Calculated properties

According to r2SCAN+rVV10, C₁₀H₁₂F₆O₆ (P2₁/c) has a computed least direct gap of 5.87 eV.
According to HSE, zinc-blende BP has a computed least direct gap of 4.34 eV and a computed band gap with spin-orbit coupling of 1.95 eV. Experimentally, BP (F-43m) has a band gap of 2.0 eV (adamantine, 300 K). Experimentally, BP (F-43m) has a smallest direct gap of 4.25 eV (film, photo- and electroreflectance).
According to HSE, Cs₂FeBr₄ (P1̄) has a computed least direct gap of 3.59 eV.
According to HSE, Ag₃Bi₃SnSe₈ (R3̄m) has a computed least direct gap of 1.04 eV, a computed band gap with spin-orbit coupling of 0.43 eV and a computed least direct gap with spin-orbit coupling of 0.96 eV.
At the r2SCAN+rVV10 level, FrPbBi (Imm2) shows a computed least direct gap of 0.61 eV, a computed band gap with spin-orbit coupling of 0.45 eV and a computed least direct gap with spin-orbit coupling of 0.49 eV.
According to HSE, CaBi2Te4 (R-3m) has a computed least direct gap of 1.24 eV, a computed band gap with spin-orbit coupling of 0.13 eV and a computed least direct gap with spin-orbit coupling of 0.13 eV.
According to HSE, CaO2 (Cmcm) has a computed least direct gap of 5.02 eV and a computed band gap with spin-orbit coupling of 4.43 eV.
At the r2SCAN+U level, BaTm₂CoO₅ (Pnma) (remark: 4f levels left out) shows a computed least direct gap of 2.94 eV.
At the HSE level, Li₄BiInO₆ (C2) shows a computed least direct gap of 3.58 eV, a computed band gap with spin-orbit coupling of 3.44 eV and a computed least direct gap with spin-orbit coupling of 3.61 eV.
At the HSE level, C₁₆H₂₄Br₂O₈ (P1̄) shows a computed least direct gap of 4.17 eV and a computed band gap with spin-orbit coupling of 4.16 eV.
At the r²SCAN level, NaPb₂GaO₆ (R3) shows a computed least direct gap of 0.91 eV and a computed band gap with spin-orbit coupling of 0.84 eV.
At the HSE level, Tl₃AgCr₄O₁₄ (C2/c) shows a computed least direct gap of 2.86 eV, a computed band gap with spin-orbit coupling of 2.81 eV and a computed least direct gap with spin-orbit coupling of 2.82 eV.
According to GW (G0W0@r2SCAN), RuAsTe (P21/c) has a computed least direct gap of 1.61 eV, a quasiparticle weight at valence top of 0.76, a quasiparticle weight at conduction bottom of 0.75, a computed band gap with spin-orbit coupling of 1.32 eV and a computed least direct gap with spin-orbit coupling of 1.57 eV.
According to HSE, CsAu (Cmcm) has a computed least direct gap of 0.43 eV, a computed band gap with spin-orbit coupling of 0.35 eV and a computed least direct gap with spin-orbit coupling of 0.47 eV. Measurements on CsAu (Pm-3m) find an optical gap of 2.6 eV (optical absorption).
According to r2SCAN+rVV10, Rb2Y2PuS6 (C2/m) has a computed least direct gap of 0.95 eV and a computed band gap with spin-orbit coupling of 0.83 eV.
At the r2SCAN+U level, MnAlPaO₅ (C2/c) shows a computed least direct gap of 2.16 eV and a computed band gap with spin-orbit coupling of 1.94 eV.
According to HSE, TlCaInCl₆ (P3̄1c) has a computed least direct gap of 4.25 eV, a computed band gap with spin-orbit coupling of 4.16 eV and a computed least direct gap with spin-orbit coupling of 4.21 eV.
At the HSE level, BaCr₂O₇ (C2/c) shows a computed least direct gap of 4.08 eV and a computed band gap with spin-orbit coupling of 4.07 eV.
At the HSE level, Cs₂CdVBr₆ (Fm3̄m) shows a computed least direct gap of 2.51 eV.
According to HSE, K₂Ac₂Zr₃O₁₀ (I4/mmm) has a computed least direct gap of 5.01 eV, a computed band gap with spin-orbit coupling of 4.94 eV and a computed least direct gap with spin-orbit coupling of 4.98 eV.
At the HSE level, KThP3O10 (P212121) shows a computed least direct gap of 7.23 eV, a computed band gap with spin-orbit coupling of 7.23 eV and a computed least direct gap with spin-orbit coupling of 7.23 eV.
According to HSE, LiAgBa₂Br₆ (P2₁/c) has a computed least direct gap of 4.47 eV and a computed band gap with spin-orbit coupling of 4.45 eV.
According to HSE, C₁₇H₁₀Br₂O₄S (P1̄) has a computed least direct gap of 3.74 eV and a computed band gap with spin-orbit coupling of 3.74 eV.
At the HSE level, CuC₄N₁₀H₁₀Cl₂ (P1̄) shows a computed least direct gap of 3.34 eV.
According to r²SCAN, Ca₃Al₂P₄ (Pnnm) has a computed least direct gap of 1.27 eV.
According to HSE, Cs₂PdTeS (Imm2) has a computed least direct gap of 2.38 eV, a computed band gap with spin-orbit coupling of 1.72 eV and a computed least direct gap with spin-orbit coupling of 2.16 eV.
At the HSE level, Cs₅AsSe₄F₂ (Amm2) shows a computed least direct gap of 2.32 eV and a computed band gap with spin-orbit coupling of 2.30 eV.
At the r²SCAN level, LaAcCuO4 (I4mm) shows a computed least direct gap of 0.93 eV and a computed band gap with spin-orbit coupling of 0.81 eV.
According to r2SCAN+rVV10, AgSbS₂ (P2₁/m) has a computed least direct gap of 1.24 eV and a computed band gap with spin-orbit coupling of 1.00 eV. Experimentally, AgSbS2 (miargyrite, monoclinic, Cc) has a band gap of 1.72 eV (powder, diffuse reflectance spectroscopy). Experimentally, AgSbS2 (phase not stated) has a band gap of 1.72 eV.
According to GW (G0W0@r2SCAN), T2-MgAl2C2 (P-3m1) has a computed least direct gap of 4.10 eV, a quasiparticle weight at valence top of 0.78 and a quasiparticle weight at conduction bottom of 0.81.
According to HSE, Sr₂CoPtO₆ (P2₁/c) has a computed least direct gap of 0.53 eV.
At the HSE level, Rb₂Pt₃US₆ (Fmmm) shows a computed least direct gap of 2.20 eV.